Calculations on a neutral Al-on-Pt antisite (site 2 of 3) in Y2Pt4Al3Ge (space group P-4m2) (30-atom cell) with hybrid DFT (HSE06) yield a D(E) averaged from about 0.4 eV below to about 0.4 eV above E<sub>F</sub> of 0.343 states/eV per atom. With DFT (PBEsol), we obtain for the (010) surface of Tl2Cu2HfS4 (space group C2/m) (5.6 Å film) a surface energy σ of 0.58 J/m^2. With PET-OMat-S+D3(BJ) (machine-learned potential), we obtain for a neutral indium vacancy (V<sub>In</sub>) in Ba<sub>3</sub>InSe<sub>4</sub>Cl (space group I4/mcm, No. 140) (36-atom host supercell, chemical potentials taken from the elemental phases) an E<sub>form</sub> of 3.39 eV. Calculations on the silver aluminate(110) surface (space group I-42d, No. 122) (8.7 Å thick film) with HISS yield an EA of 3.98 eV. With BLYP, we obtain for the (100) surface of Zr5GaSn2 (space group I4/mcm) (11.1 Å film) a work function of 3.34 eV. Calculations on Y<sub>2</sub>Pt<sub>3</sub>AlGe<sub>4</sub> (space group P-4m2, No. 115) with DFT (r2SCAN) yield a D(E) averaged from about 0.4 eV below to about 0.4 eV above E<sub>F</sub> of 0.250 states/eV per atom. With DFT (r2SCAN), we obtain for InGaAlN<sub>3</sub> (space group Pmm2, No. 25) a V/N of 12.3 Å³ per atom. Calculations on CsRbCdNiF<sub>6</sub> (space group F-43m, No. 216) with DFT (r2SCAN) (remark: not the ground state) yield a V/N of 15.6 Å³ per atom. Calculations on tellurium dioxide (space group Ima2, No. 46) with DFT (PBEsol) yield a V/N of 16.4 Å³ per atom. Experiment gives TeO2 (P41212) a volume of 14.70 Å³/atom (diffraction). Calculations on the CaSn<sub>2</sub>Te<sub>3</sub>(11-20) surface (space group P-3m1, No. 164) (11.1 Å thick film) with SOGGA (remark: doubtful: it includes the strain energy of another functional's geometry) yield a surface energy σ of 0.52 J/m^2. With B3PW91, we obtain for LiTl2GaF6 (space group P-3m1) a computed largest eigenvalue gap in the neighborhood of the Fermi level of 6.590 eV and a computed energy of the lowest unoccupied state relative to the highest occupied state of 6.590 eV. With DFT (PBEsol), we obtain for the (010) surface of La3In2Ga2 (space group C2/m) (10.4 Å film) a D(E) averaged from about 0.2 eV below to about 0.2 eV above E<sub>F</sub> of 1.000 states/eV per atom. Calculations on a neutral Si vacancy (next to 1 Ge and 3 Si) in GeSi3 (space group Pmmn) (32-atom cell) with DFT (r2SCAN) yield a computed energy of the lowest unoccupied state relative to the highest occupied state of 0.000 eV. Calculations on the Hf<sub>2</sub>O(010) surface (space group Pnnm, No. 58) (8.5 Å thick film) with vdW-DF-cx (remark: doubtful: it includes the strain energy of another functional's geometry) yield a surface energy σ of 2.99 J/m^2. Calculations on the Ta<sub>3</sub>TiC<sub>4</sub>(100) surface (space group I4/mmm, No. 139) (11.0 Å thick film) with DFT (PBEsol) yield a work function of 3.69 eV. With DFT (PBEsol), we obtain for bromine replacing copper (Br<sub>Cu</sub>) in copper(I) tetracyanoborate (space group P-43m, No. 215) (1 of 4 replaced) a computed largest eigenvalue gap in the neighborhood of the Fermi level of 1.970 eV and a computed energy of the lowest unoccupied state relative to the highest occupied state of 1.970 eV. Calculations on Hf<sub>8</sub>Al<sub>2</sub>C<sub>3</sub>N<sub>3</sub> (space group P-3m1, No. 164) with TM yield a D(E) averaged from about 0.4 eV below to about 0.4 eV above E<sub>F</sub> of 0.253 states/eV per atom. Calculations on a neutral Pt vacancy (next to 6 Mg, 2 Mn and 4 Pt) in Mg5MnPt6 (space group Immm) (24-atom cell) with PBEsol+DMFT yield a largest long-lived d-shell local moment in the paramagnetic state of 3.970 Bohr magnetons and a maximum short-time (τ = 0) d-shell moment of 4.056 Bohr magnetons. Calculations on a neutral lanthanum antisite on the strontium site (La<sub>Sr</sub>) in SrLa<sub>2</sub>InN (space group P4/mmm, No. 123) (30-site supercell) with HSE12 yield a D(E) averaged from about 0.4 eV below to about 0.4 eV above E<sub>F</sub> of 0.275 states/eV per atom. Calculations on a neutral selenium vacancy (V<sub>Se</sub>) (next to 1 Cd and 3 Hg) in ordered Cd<sub>0.5</sub>Hg<sub>0.5</sub>S<sub>0.25</sub>Se<sub>0.75</sub> (space group R3m, No. 160) (32-atom host supercell, chemical potentials taken from the elemental phases) with MACE-MPA-0 (machine-learned potential) yield an E<sub>form</sub> of 1.90 eV. Calculations on Cu<sub>3</sub>AgAl<sub>3</sub> (space group P1, No. 1) with SOGGA yield a D(E) averaged from about 0.4 eV below to about 0.4 eV above E<sub>F</sub> of 0.283 states/eV per atom and a mixing energy relative to Ag<sub>4</sub>Al<sub>3</sub> and Cu<sub>4</sub>Al<sub>3</sub> in the R3 structure of 21.43 meV/atom. Calculations on Ti<sub>2</sub>Se<sub>3</sub> (space group R-3, No. 148) with GFN1-xTB (tight binding) (remark: doubtful: it relaxed to a cell whose proportions differ from the given one's by over 8%) yield a D(E) averaged from about 0.4 eV below to about 0.4 eV above E<sub>F</sub> of 2.769 states/eV per atom. With hybrid DFT (HSE06), we obtain for a neutral lithium antisite on the yttrium site (Li<sub>Y</sub>) in Li<sub>2</sub>YScSe<sub>4</sub> (space group P2/m, No. 10) (32-atom host supercell, chemical potentials taken from the elemental phases) (remark: doubtful: it includes the strain energy of another functional's geometry) an E<sub>form</sub> of 5.82 eV. With LC-ωPBE, we obtain for stannite CZTSe (remark: doubtful) a computed largest eigenvalue gap in the neighborhood of the Fermi level of 5.453 eV. Measurements on Cu2ZnSnSe4 (I-4) find a band gap of 1.0 eV (direct).